C6H11F6N2P (P21/c): calculated and measured properties

Volume: calculated: HSE06+D3(BJ) 9.698 Å³/atom; r²SCAN+rVV10 9.129 Å³/atom; PET-OMat-S+D3(BJ) (machine-learned potential) 9.587 Å³/atom; LDA 8.634 Å³/atom | lab: 9.88 Å³/atom (173 K, diffraction)